Fe3Co2Ni (space group P-3m1) was studied in MACE-MPA-0 (machine-learned potential), where its shear modulus (VRH average) equals 77.85 GPa, its VRH Young's modulus equals 205.6 GPa, its elastic stiffness c11 equals 337.4 GPa, its elastic stiffness c12 equals 134.2 GPa, its elastic stiffness c13 equals 99.50 GPa and its elastic stiffness c33 equals 377.6 GPa.

Within LDA, NaAu3ZrTe4 (space group P-42m) is found to have an electron effective mass m* of 0.26 mₑ.

Within PET-OMat-S (machine-learned potential), Cd2PbSiBi4 (space group I-42m) is found to have a bulk modulus B0 of 32 GPa.

GeGaBiSe (space group P3m1) was studied in LDA, where its cell volume per atom equals 26.5 A^3/atom.

alpha-PbO (space group P4/nmm) (+2% uniaxial strain along [100], other dimensions held) was studied in r2SCAN+rVV10, where its electron effective mass m* equals 0.33 mₑ.

In2AlPAs2 (space group P3m1) was studied in GGA-PBEsol, where its cell volume per atom equals 25.4 A^3/atom.

Within LDA, Y3PdZn2 (space group P4/mmm) (remark: doubtful: it includes the strain energy of another functional's geometry) is found to have an enthalpy of formation of -0.48 eV/atom.

Within LDA, cubic SrRuO3 is found to have a net magnetic moment μ of 0.20 μB/atom. Experiment gives SrRuO3 (orthorhombic perovskite, Pnma) a saturation moment per atom of 0.32 μB (single crystal, magnetization).

Within r²SCAN, Sr4Zr3O10 (space group I4/mmm) (+2% uniaxial strain along [110], other dimensions held) is found to have a strain energy per atom of 4.260 meV atom⁻¹ and a stress along the uniaxial loading direction (positive for tension) of 4.850 GPa.

Nb5Ru (space group P4/mmm) was studied in r²SCAN, where its cell volume per atom equals 17.2 A^3/atom.

rutile GeO2 was studied in GGA-PBEsol (remark: without LO-TO splitting), where its highest Γ-point phonon frequency equals 817 cm^-1. Measurements on it find a highest zone-centre phonon of 873 cm⁻¹ (rutile-type, 300 K, micro-Raman spectroscopy).

Within GGA-PBEsol, Pb3S2Te (space group P63mc) (remark: doubtful: the cell is unstable against strain in DFT) is found to have an elastic stiffness c11 of 36.96 GPa, an elastic stiffness c12 of 39.66 GPa, an elastic stiffness c13 of 30.83 GPa, an elastic stiffness c33 of 31.43 GPa and an elastic stiffness c44 of 4.94 GPa.

GdMoO4 (space group I41/amd) was studied in PBEsol+U, where its net magnetic moment μ equals 1.32 μB/atom.

Ga2TeSe (space group P3m1) (P3m1 order with 0% unlike pairs) was studied in HSE06+D3, where its calculated bandgap energy equals 1.32 eV. As measured, GaTe0.5Se0.5 (alloy, monoclinic, C2/m) has a band gap of 1.8 eV (nanostructure, photoluminescence).

Cs2LiNF6 (space group Fm-3m) (at 3 GPa) was studied in EV93 (remark: doubtful), where its directionally averaged hole effective mass (harmonic mean) equals 4.203 mₑ.

Ti6N6TeS2 (space group P-31m) was studied in r²SCAN (remark: without LO-TO splitting), where its highest Γ-point phonon frequency equals 673 cm^-1.

Cu2TiN2 (space group P-3m1) was studied in r2SCAN+SOC, where its density of states N(E) averaged over approximately EF ± 0.2 eV equals 0.184 states/eV per atom.

SrMn2N3 (space group Cmcm) was studied in r²SCAN, where its length of lattice vector a equals 7.458 Å, its b equals 9.499 Å, its lattice constant c equals 4.678 Å, its D_calc equals 4.801 g/cc, its mean nearest-neighbor separation equals 1.977 Å and its minimum distance from Mn to its nearest neighbors equals 1.759 Å.

Within HSE, Mg6Si2NF (space group Fm-3m) (+1.6% biaxial strain in the (111) plane) is found to have a strain energy per atom of 3.888 meV atom⁻¹ and an average of the two in-plane principal stresses (tension taken as positive) of 2.446 GPa.

LiAgCrO4 (space group I-4) (+3.6% uniaxial strain along [001], other dimensions held) was studied in evGW@r2SCAN, where its calculated smallest direct gap equals 5.863 eV and its optical transition energy (median) equals 9.877 eV.

Within PET-OMat-S (machine-learned potential), GeTi2C2Sn (space group I-4m2) is found to have a cell volume per atom of 17.4 A^3/atom.

Within r2SCAN+rVV10, Ir3Te4 (space group R-3m) is found to have a density of states N(E) averaged over approximately EF ± 0.2 eV of 0.847 states/eV per atom.

TiPdAu (space group I4mm) (-3% uniaxial strain along [110]) was studied in r²SCAN, where its average strain perpendicular to the loading direction equals 0.862 %.

Ba3SnO5 (space group P-43m) was studied in HSE, where its calculated smallest direct gap equals 2.634 eV.